compound; space group; system; method; result; experimental value
B1 InN; -; -; GFN1-xTB (tight binding); V/N 14.3 Å3/atom; InN (P63mc): volume = 15.39 Å³/atom (diffraction)
Cd₅HgS₃Se₃; Cm; +3% equibiaxial strain in (001), other strain components zero; DFT-PBE; "hole effective mass (harmonic mean over directions) 0.131 m_e; total energy per atom referenced to zero strain 15.72 meV per atom; half-trace of the in-plane stress tensor (compression negative) 2.750 GPa"; -